{"formula": "Cu3Pd2O5", "sg": "P4_2/m", "xc": "r2SCAN", "ΔHf [eV atom⁻¹]": -0.71}
{"formula": "GaMoO3", "sg": "R-3", "xc": "r2SCAN+U", "volume per atom [Å³ per atom]": 10.8}
{"formula": "Cs2TlBr3", "sg": "P-3m1", "xc": "PBE", "volume per atom [Å³ per atom]": 39.3}
{"formula": "CaBiO2I", "sg": "Cmmm", "xc": "HSE06", "theoretical band-gap energy [eV]": 3.43}
{"formula": "NaIr4B4", "sg": "P4_2/n", "xc": "PBE", "theoretical density [g/cm^3]": 12.13, "decomposition energy (negative if stable) [meV per atom]": -69, "E_coh [eV atom⁻¹]": 6.46, "D(EF) [per eV per atom]": 0.41}
{"formula": "NaSr2LaTe4", "sg": "Cmmm", "xc": "r2SCAN", "magnetic moment per atom [μB per atom]": 0.00}
{"formula": "YFe2Ge2", "sg": "I4/mmm", "xc": "PBEsol", "volume per atom [Å³ per atom]": 15.6}
{"formula": "cesium strontium chloride (CsSrCl3)", "sg": "Cmcm", "xc": "r2SCAN", "theoretical density [g/cm^3]": 3.15, "decomposition energy (negative if stable) [meV per atom]": 11, "E_coh [eV atom⁻¹]": 3.90}
{"formula": "Mn2CoSb", "sg": "Cmcm", "xc": "r2SCAN", "magnetic moment per atom [μB per atom]": 2.23, "measured": "Mn2CoSb (F-43m): saturation moment per atom = 0.98 μB (polycrystal, 5 K, SQUID)"}
{"formula": "NiMn(CN)2", "sg": "R-3m", "xc": "r2SCAN", "magnetic moment per atom [μB per atom]": 0.00}
{"formula": "CsRbPtAs2", "sg": "Cmcm", "xc": "r2SCAN", "ΔHf [eV atom⁻¹]": -0.65}
{"formula": "příbramite (CuSbSe2)", "sg": "Pnma", "xc": "HSEsol", "magnetic moment per atom [μB per atom]": 0.00}
{"formula": "VFeCoBe", "sg": "R-3m", "xc": "r2SCAN", "ΔHf [eV atom⁻¹]": -0.18}
{"formula": "MgCrP2O7", "sg": "C2", "xc": "r2SCAN+U", "theoretical density [g/cm^3]": 3.43, "decomposition energy (negative if stable) [meV per atom]": 20}
{"formula": "Gd2ReO5", "sg": "I4/m", "xc": "r2SCAN", "ΔHf [eV atom⁻¹]": -3.01}
{"formula": "triiron silicide (Fe3Si)", "sg": "Pm-3m", "xc": "r2SCAN", "magnetic moment per atom [μB per atom]": 1.89, "measured": "Fe3Si (Fm-3m): saturation moment per atom = 1.2 μB (saturation magnetization)"}
{"formula": "marcasite lithium superoxide", "sg": "Pnnm", "xc": "r2SCANh", "maximum atomic magnetic moment μ_max [Bohr magnetons]": 0.29, "spontaneous magnetization [T]": 0.00, "energy gain of the FM state over the most stable alternative spin configuration [meV per magnetic atom]": -36}
{"formula": "BaBiF6", "sg": "C2", "xc": "r2SCAN+rVV10", "theoretical density [g/cm^3]": 6.60, "decomposition energy (negative if stable) [meV per atom]": 44, "E_coh [eV atom⁻¹]": 4.32}
{"formula": "Cs2PdI6", "sg": "Fm-3m", "xc": "HSE06", "theoretical band-gap energy [eV]": 0.71}
{"formula": "BaCa2As2", "sg": "P-3m1", "xc": "r2SCAN+rVV10", "ΔHf [eV atom⁻¹]": -1.42}
{"formula": "Ca2CoFeO6", "sg": "P21/c", "xc": "r2SCAN+U", "maximum atomic magnetic moment μ_max [Bohr magnetons]": 3.10, "spontaneous magnetization [T]": 0.77, "absolute DOS spin polarization at EF [%]": 100, "energy gain of the FM state over the most stable alternative spin configuration [meV per magnetic atom]": 17}
{"formula": "tetragonal strontium magnesium molybdenum oxide", "xc": "r2SCAN+rVV10", "ΔHf [eV atom⁻¹]": -2.96}
{"formula": "Sm3SnN", "sg": "Pm-3m", "xc": "r2SCAN", "remark": "4f moments left out", "magnetic moment per atom [μB per atom]": 0.00}
{"formula": "La3ONSe2", "sg": "C2/m", "xc": "r2SCANh", "theoretical band-gap energy [eV]": 2.75}